Simulation summary

Within MS2, Hf2Ag (Fmmm) is found to have a theoretical VBM–CBM gap of 0.0 eV.
Within HSE06@PBE, Cs2Sn2Br3I3 (Pmmm) (+1.5% biaxial strain in the (001) plane) is found to have a theoretical VBM–CBM gap of 1.1 eV. When unstrained Cs2Sn2Br3I3 (alloy, Pm-3m) is measured, the band gap is 1.56 eV (diffuse reflectance).
Mg2Cd2P2BrCl (C2) was studied in GLLB-SC, where its theoretical VBM–CBM gap equals 3.3 eV.
orthorhombic BTO was studied in GW (G0W0@PBEsol), where its theoretical VBM–CBM gap equals 3.7 eV. Experiment gives BaTiO3 (P4mm) a band gap of 3.2 eV.
A two-dimensional (2D) nanosheet of TiSe2 (titanium diselenide) (+3% biaxial strain in its plane) was studied in GGA-PBEsol, where its theoretical VBM–CBM gap equals 0.0 eV.
Within HSE, ordered Si0.5Ge0.5O2 (P21) (-1.5% biaxial strain in the (001) plane) is found to have a theoretical VBM–CBM gap of 6.2 eV.
cubic stannic oxide (Pa-3) (at 6 GPa) was studied in HSE06@PBE, where its theoretical VBM–CBM gap equals 2.5 eV. In experiments on SnO2 (rutile, P42/mnm) at ambient pressure, the band gap is 3.7 eV (0 K).
Within revPBE, PbGeSTe (Pmm2) (on the lattice of PbSnSTe) is found to have a theoretical VBM–CBM gap of 0.2 eV.